DFT results

Formula & Space group & System & observed & Method & Remark & Result \\
\hline
orthorhombic HfNb3O8 & Pmmm & -0.8% biaxial strain in the (001) plane & - & r²SCAN & - & density of states within about 0.4 eV of the Fermi energy 0.387 states/eV per atom; E_strain 2.924 meV atom⁻¹; average in-plane stress (tensile positive) -4.705 GPa \\
rhombohedral BaAl2ZrO6 & R32 & - & - & r²SCAN & - & mean atomic volume 11 Å³ per atom \\
NaBaFeF6 & P-31c & - & - & r²SCAN & - & maximum site-projected spin moment 4.290 μB \\
Ta2Te3Se & - & 2D form & - & r²SCAN & doubtful & work function φ 4.6 eV \\
trigonal HfTi4Se10 & P-3m1 & -0.8% biaxial strain in the (0001) plane & - & PBE+D3(BJ) & - & strain perpendicular to the (0001) plane 0.368 % \\
LaBi2FeO6 & R3 & - & - & LDA & doubtful & effective mass of electrons 3.38 m0 \\
AlN & P63/mmc & at 2 GPa & AlN (F-43m): smallest direct gap 5.93 eV (film, spectroscopic ellipsometry) & HSE06@PBE & - & theoretical minimum direct band gap 3.784 eV \\
cubic BaSrFeBiO6 & F-43m & - & - & LAK & not the ground state; doubtful & density of states within about 0.2 eV of the Fermi energy 0.172 states/eV per atom; spin polarisation near the Fermi level 31.07 % \\